Simulation summary

Within DFT (LDA), Zr48CrSi15 (P1) is found to have a V/N of 19.5 Å³/atom. Within DFT-HSE06, Sr8Cu15AuO16 (C2/m) (no spin) is found to have a V/N of 15.0 Å³/atom. Within DFT-PBEsol, HfSn2O6 (Pnnm) is found to have a V/N of 12.3 Å³/atom. Bi4O4Se3 (Amm2) was studied in DFT-HSE06, where its V/N equals 19.7 Å³/atom. Within r2SCAN+rVV10, Ta2Te2Se (C2/m) is found to have a V/N of 24.9 Å³/atom. Within DFT-HSE06, SnO2 (Pbcn) is found to have a V/N of 11.9 Å³/atom. In experiments on SnO2 (P42/mnm), the volume is 11.92 Å³/atom (diffraction). Within DFT-r2SCAN, V2Mo13 (P-1) is found to have a V/N of 15.3 Å³/atom. Sr23MgZr4O32 (Cm) (no spin) was studied in DFT-r2SCAN, where its V/N equals 17.2 Å³/atom. Sc3MnC4 (Immm) was studied in DFT-r2SCAN, where its V/N equals 11.4 Å³/atom. Within DFT-r2SCAN, Ca2Ga2O2Se3 (Pnma) is found to have a V/N of 24.0 Å³/atom. ordered In0.875Ga0.125Sb (P-4m2) was studied in HSE06+D3, where its V/N equals 32.6 Å³/atom. Within DFT-PBEsol, Ba7PbW16O48 (C2/m) is found to have a V/N of 14.8 Å³/atom. Ag7Cd4ZnSi4S16 (P1) was studied in r2SCANh, where its V/N equals 22.2 Å³/atom. Within DFT-r2SCAN, ZnNiAl4O8 (R3m) is found to have a V/N of 9.4 Å³/atom. In4GeSb2Te (I-42m) was studied in DFT-r2SCAN, where its V/N equals 34.0 Å³/atom. Mg6TiO8 (Fm-3m) was studied in r2SCAN+rVV10, where its V/N equals 9.9 Å³/atom. ordered Mg0.25Hg0.25Zn0.5S (I-42m) was studied in r2SCANh, where its V/N equals 21.7 Å³/atom. Within DFT-r2SCAN, Ba2InIrO6 (P-3m1) is found to have a V/N of 14.5 Å³/atom. Measurements on Ba2InIrO6 (P-3m1) find a volume of 14.56 Å³/atom (diffraction). CrFeAs4 (P2/m) was studied in DFT-r2SCAN, where its V/N equals 16.4 Å³/atom. Within r2SCAN+rVV10, In2TeS2 (Cmc21) is found to have a V/N of 29.4 Å³/atom. Within DFT-PBEsol, Cr9CoB6 (I4/m) is found to have a V/N of 8.8 Å³/atom. MgZn2Se3 (Cc) was studied in r2SCAN+rVV10, where its V/N equals 23.6 Å³/atom. Zr2VAl3 (R-3m) was studied in DFT-PBEsol, where its V/N equals 17.3 Å³/atom. NaCo2Al9 (P6/mmm) was studied in DFT-r2SCAN, where its V/N equals 17.0 Å³/atom. LaGa2 (P6/mmm) was studied in DFT-PBEsol, where its V/N equals 23.1 Å³/atom. In experiments on LaGa2 (P6/mmm), the volume is 23.72 Å³/atom (293 K, diffraction). HfTaN (P3m1) was studied in DFT-r2SCAN, where its V/N equals 14.3 Å³/atom. Ba5GaI4 (I4/m) was studied in r2SCAN+rVV10, where its V/N equals 42.8 Å³/atom. beta-MnO2 (P4_2/mnm) was studied in r2SCAN+rVV10, where its V/N equals 9.1 Å³/atom. Experiment gives it a volume of 9.24 Å³/atom (diffraction). NiRh3Al4 (P4/mmm) was studied in DFT-r2SCAN, where its V/N equals 12.9 Å³/atom. Within r2SCAN+U, FeUO4 (Pca2_1) is found to have a V/N of 12.8 Å³/atom. Experiment gives FeUO4 (Pbcn) a volume of 12.42 Å³/atom (diffraction). Rb4Au6Se3S2 (P31m) was studied in r2SCAN+rVV10, where its V/N equals 29.7 Å³/atom. Ba5Bi3O (I4/mcm) was studied in r2SCAN+rVV10, where its V/N equals 38.3 Å³/atom.